Simulation summary

PET-MAD-S 1.6 (machine-learned potential) gives ordered Mg0.5Zn0.5O (space group P3m1, #156) (+2% (0001) biaxial strain, out-of-plane dimension fixed) an energy difference ΔE with respect to the unstrained lattice of 9.101 meV per atom and an average in-plane stress (tensile positive) of 5.910 GPa.
LDA gives LiBiNF (space group P3m1, #156) (remark: doubtful: it includes the strain energy of another functional's geometry) a formation energy of -1.12 eV per atom.
PBEsol0 predicts that cubic indium germanate (+1% (110) biaxial strain, out-of-plane dimension fixed) has a theoretical band gap of 3.52 eV. When unstrained In2Ge2O7 (C2/m) is measured, the band gap is 4.43 eV.
SevenNet-0 (machine-learned potential) gives Ti3Cu2Al (space group Pmmn) (+1.6% uniaxial strain along [010]) an average volume per atom of 15.1 Å^3/atom.
PBEsol predicts that Sc2GaYN4 (space group Imm2, #44) (remark: doubtful: the gap is so narrow that the bands may be inverted) has a harmonic average of the effective mass of holes over crystal directions of 0.367 m0.
GLLB-SC predicts that Sr2ZnN2 (space group I4/mmm, #139) (under biaxial strain of +1% in the (100) plane) (remark: doubtful) has a harmonic average of the effective mass of holes over crystal directions of 0.994 m0.
PBEsol gives BaSrZr2O6 (space group Amm2, #38) (under biaxial strain of +2.4% in the (001) plane) a longest Zr bond length in the first coordination shell of 2.154 Å and a lattice strain Δd/d0 of the (001) planes of -1.816 %.
PBEsol gives delafossite CuYO2 (space group R-3m) (+2.25% shear strain between [0001] and [1-100]) (remark: doubtful) a harmonic average of the effective mass of holes over crystal directions of 1.609 m0.
WC predicts that PdPt2Ni3Si6 (space group P4mm, #99) (remark: doubtful: it includes the strain energy of another functional's geometry) has a formation energy of -0.54 eV per atom.
PET-OMat-S (machine-learned potential) gives NbMo3N4 (space group P-6m2, #187) an average volume per atom of 10.3 Å^3/atom.
MACE-MPA-0 (machine-learned potential) predicts that AuMn2CoO4 (space group Pmmm, #47) has an average volume per atom of 11.5 Å^3/atom.
r²SCAN gives C15 ZrV2 (space group Fd-3m, #227) an average DOS within approximately ±0.2 eV of the Fermi level of 2.046 states/eV per atom.
PET-MAD-S 1.6 (machine-learned potential) predicts that AlY6Li (space group P-6m2, #187) has an elastic constant C44 of 10.25 GPa.
SevenNet-0+D3(BJ) (machine-learned potential) gives Sc5GaN6 (space group C2/m, #12) an average volume per atom of 10.9 Å^3/atom.
PBE gives zirconium monoarsenide (space group Fm-3m, #225) (under biaxial strain of +1% in the (001) plane) an average volume per atom of 20.7 Å^3/atom. In experiments on unstrained ZrAs (P63/mmc), the volume is 20.16 Å³/atom (diffraction).
r²SCAN gives lithium hexafluorostannate (space group P-31m, #162) (-0.5% uniaxial deformation along [11-20]) a theoretical direct gap Eg,dir of 6.388 eV.